Simulation summary

PBEsol run on ordered Ga0.5Al0.5P (#31), +3% biaxial strain parallel to (001), zero out-of-plane strain finished: softest optical mode frequency at q = 0 (negative if unstable) = 100.8 cm⁻¹, direction-averaged optical dielectric constant = 9.722, directionally averaged long-wavelength refractive index = 3.118
PBE+D3(BJ) run on ordered GaTe0.5Se0.5 (#156), P = 8 GPa finished: unit-cell edge length a = 3.764 Å, lattice constant c = 30.17 Å, calculated density = 6.207 g/cm³, mean nearest-neighbour distance = 2.440 Å, shortest Ga–X distance (X in the first shell) = 2.356 Å, longest Ga–X distance (X = first-shell neighbor) = 2.573 Å
PBEsol run on MnCoAs (#25) finished: unit-cell edge length a = 3.521 Å, unit cell dimension b = 3.541 Å, lattice constant c = 5.949 Å, calculated density = 8.454 g/cm³, mean nearest-neighbour distance = 2.335 Å
PBEsol run on CuPt-ordered GaP0.5As0.5 finished: formation energy from the elements = -0.35 eV atom⁻¹
r2SCAN run on TaNb2C3 (#71) (remark: without LO-TO splitting) finished: highest optical phonon frequency at Γ = 636 cm⁻¹
PBE run on In3GaSe3S, sheet, -1.5% biaxial strain in its plane (remark: doubtful) finished: IP = 5.97 eV
PBE run on CsAgH4SO5 (#8) finished: hole effective mass m_h* harmonically averaged over directions = 4.949 m_e
MS2 run on SnSi6C7 (#160) finished: theoretical direct band gap = 2.502 eV
PBE run on ScLaBiFeO6 (#146) finished: largest atomic spin magnetic moment = 3.921 μ_B
r2SCAN run on gamma-lithium orthovanadate finished: longest O–X distance (X = first-shell neighbor) = 1.936 Å
PBEsol run on MgTe (magnesium telluride) (#186) finished: mean atomic volume = 33.3 Å^3/atom
PBE run on CsCl-type VFe finished: net magnetic moment μ = 0.39 Bohr magnetons per atom [lab value: saturation moment per atom = 0.49 μB (CuZn type, 0 K, ordered state)]
LDA run on Si2CGe (#187), P = 1 GPa (remark: doubtful: it relaxed to a cell whose proportions differ from the given one's by over 8%) finished: mean atomic volume = 18.4 Å^3/atom
WC run on MnAuAl4 (#97), +1.5% uniaxial deformation along [001] finished: theoretical electronic band gap = 0.00 eV
PBEsol run on Si3C2Ge (I-4m2), -1.6% uniaxial strain along [110] finished: unit-cell edge length a = 3.244 Å, lattice constant c = 14.86 Å, calculated density = 3.844 g/cm³, mean nearest-neighbour distance = 1.984 Å, shortest Ge–X distance (X in the first shell) = 2.316 Å, longest Ge–X distance (X = first-shell neighbor) = 2.316 Å
LDA run on Ge2PBr, ultrathin sheet, -2% in-plane biaxial strain (remark: doubtful) finished: m_e* = 0.87 m_e
MACE-MPA-0 (machine-learned potential) run on CrTaC2 (#123) finished: mean atomic volume = 10.0 Å^3/atom
PBEsol run on InGaN2 (P3m1), P3m1 order with 12% unlike pairs finished: energy per atom referenced to the P3m1-ordered phase with 25% unlike pairs = 0.122 meV/atom
PBEsol run on ZrWO5 (#6) finished: theoretical electronic band gap = 0.58 eV
PBE+D3 run on AuSn2 (Fm-3m) finished: mean atomic volume = 25.2 Å^3/atom [lab value: AuSn2 (Pbca): volume = 23.72 Å³/atom (diffraction)]
r²SCAN+rVV10 run on Bi2Sb2SeTe2S3, ultrathin sheet (remark: doubtful) finished: IP = 5.45 eV
PBE+U run on trirutile zinc tantalate finished: m_e* = 0.94 m_e
PET-OMat-S (machine-learned potential) run on Hf2ZrTi2O10 (#160) finished: softest optical mode frequency at q = 0 (negative if unstable) = -139.9 cm⁻¹
LDA run on Si2GeN4 (#11), -2% uniaxial deformation along [100] finished: unit-cell edge length a = 7.547 Å, unit cell dimension b = 2.958 Å, lattice constant c = 7.745 Å, calculated density = 4.056 g/cm³, mean nearest-neighbour distance = 1.737 Å, shortest Ge–X distance (X in the first shell) = 1.809 Å